Computed values

At the PET-OMAD-S (machine-learned potential) level, LuGa3 (space group Pm-3m) shows a volume of 18 A^3/atom. In experiments on it, the volume is 18.11 Å³/atom (diffraction).

According to PBE, rock-salt ZrC (space group Fm-3m) has a volume of 13 A^3/atom. Experiment gives ZrC (Fm-3m) a volume of 12.98 Å³/atom (298 K, diffraction).

At the PET-OMAD-S (machine-learned potential) level, ordered In1.25Ga0.75O3 (space group P1) shows a volume of 11 A^3/atom.

According to CHGNet 0.3.0 (machine-learned potential), ordered AlAs0.25P0.25Sb0.5 (space group Pm) (P = 3 GPa) has a volume of 24 A^3/atom.

At the PBE level, In2Ga3AlN6 (space group Pm) shows a volume of 13 A^3/atom.

According to PBEsol, Cu2SnS3 (space group Cm) ([100] axis strained uniaxially by -2%) has a volume of 20 A^3/atom. As measured, unstrained Cu2SnS3 (Cc) has a volume of 20.06 Å³/atom (293 K, diffraction).

At the PBE level, LiZnPS4 (space group I-4) (at 0.5 GPa) shows a volume of 22 A^3/atom. When LiZnPS4 (I-4) at ambient pressure is measured, the volume is 20.96 Å³/atom (diffraction).

According to Vashishta (force field), SiO2 (space group Pna21) has a volume of 14 A^3/atom. As measured, SiO2 (P3221) has a volume of 12.54 Å³/atom (diffraction).